DFT results

According to hybrid DFT (HSE06), a (100)-oriented surface of Fe2Co5Ge (space group Pbam, no. 55) (7.3 Å thick film) has a total magnetic moment per atom of 1.92 Bohr magnetons per atom.
At the DFT (r2SCAN) level, V substituting for Ag in Ag2CdSiS4 (space group Pmn21) (1 in 8) shows an a of 7.601 angstrom, a lattice parameter b of 7.135 angstrom, a unit-cell parameter c of 6.524 angstrom, an average distance from the dopant site to its 4 nearest neighbors of 2.491 angstrom and a relative change in volume per atom of -0.592 %.
According to DFT (r2SCAN), a (110)-oriented surface of Cu5P2 (space group Ibam, no. 72) (10.2 Å thick film) has a workfunction of 4.92 eV.
According to GW (G0W0 from PBEsol), RbBrCl2 (space group R-3m, no. 166) has a computed widest gap in the density of states around EF of 4.906 eV and a computed highest occupied to lowest unoccupied eigenvalue gap of 4.906 eV.
At the HSE12s level, a (11-20)-oriented surface of B8 MgTe (8.4 Å thick film) shows an IP of 6.33 eV.
At the DFT-LDA level, a (101)-oriented surface of MoIr (space group P4/mmm, no. 123) (8.9 Å thick film) shows an electronic density of states near the Fermi level (within about 0.2 eV) of 0.865 states/eV per atom.
At the r²SCAN+SOC level, a neutral Pd vacancy (site 1 of 5) in HfPd14Ag (space group P4/mmm) (32-atom cell, from the pure elements) shows a formation energy of 1.58 eV.
At the PET-OMat-S (machine-learned potential) level, a neutral Ga interstitial in GaBP2 (space group Pm) (24-atom cell, from the pure elements) shows a formation energy of 3.98 eV.
According to MACE-MPA-0 (machine-learned potential), a neutral Zn vacancy in La5Ru2Zn (space group Fmmm) (32-atom cell, from the pure elements) has a formation energy of 1.05 eV.
At the TASK level, a neutral aluminum-site vacancy (VAl) (site 1 of 2) in GaAl3Sb4 (space group Pmm2, no. 25) (32-atom supercell) (remark: doubtful: the moment doesn't fit the electron count, so bands are partly filled on this k-mesh) shows a cell spin magnetic moment of 1.889 μ_B and a largest atomic spin magnetic moment of 0.203 μ_B.
According to hybrid DFT (HSE06), Cs4In2S5 (space group P-1, no. 2) has a computed widest gap in the density of states around EF of 3.338 eV and a computed highest occupied to lowest unoccupied eigenvalue gap of 3.338 eV.
According to HISS+SOC, a (100)-oriented surface of CsBeF3 (space group P2_12_12_1, no. 19) (9.6 Å thick film) has an IP of 9.25 eV.
According to hybrid DFT (HSE06), the (110) surface of CoPtNi2 (space group P4mm) (7.4 Å film) has a workfunction of 4.74 eV.
When CuS2C2O6F6 (P-1) is measured, the volume is 13.02 Å³/atom (diffraction). At the MACE-MPA-0+D3(BJ) (machine-learned potential) level, CuS2C2O6F6 (space group P-1, no. 2) shows a mean atomic volume of 13.6 Å³ per atom.
At the MGGAC level, a neutral C-on-Ga antisite in YFe2Ga2C (space group P4/mmm) (24-atom cell) shows a spin polarisation of the electronic states near the Fermi level of 3.84 % and a largest atomic spin magnetic moment of 2.055 μ_B.
According to PET-OMat-S (machine-learned potential), carbon substituting for nitrogen (CN) in ZnTiN2 (space group I-42d, no. 122) (1/16 substitution) has an energy of substitution of 3.48 eV.
According to DFT (PBEsol), La2PdAs (space group Cmcm) has a mean atomic volume of 26.8 Å³ per atom.
At the HSEsol level, a (110)-oriented surface of Hf2Nb2Zn (space group I4/mmm, no. 139) (7.0 Å thick film) shows a computed E_gap of 0.00 eV.
According to MS-PBEl, a neutral H interstitial in HgMnF6 (space group R-3) (32-atom cell) has a cell spin magnetic moment of 13 μ_B and a largest atomic spin magnetic moment of 3.664 μ_B.
According to DFT (PBEsol), Pb8S5Se3 (space group Cm) has a formation enthalpy of -0.55 eV/atom.
According to TASK, Ir4Bi3SbSe4 (space group R3) has a strong-absorption onset (α = 10 μm⁻¹) of 1.697 eV, a reflectance at 589 nm of 51.71 %, a real part of the complex refractive index at 589 nm of 5.550, an extinction coefficient κ (λ = 589 nm) of 1.753, a real part of the complex refractive index at 193 nm of 1.839 and an extinction coefficient κ (λ = 193 nm) of 2.367.
According to DFT (PBEsol), a neutral gold-site vacancy (VAu) (10-fold site) in CaScAu4Al2 (space group R-3m, no. 166) (32-atom supercell) has an electronic density of states near the Fermi level (within about 0.4 eV) of 0.410 states/eV per atom.
At the r²SCAN+D4 level, the (010) surface of Ca5MgS6 (space group C2/m) (11.8 Å film) shows a surface formation energy of 1.06 J/m².
According to DFT (r2SCAN), a neutral interstitial nitrogen atom (N_{i}) in AgAl2Te4 (space group P-42m, no. 111) (28-atom supercell, referenced to the pure elements) has a formation energy of 0.79 eV.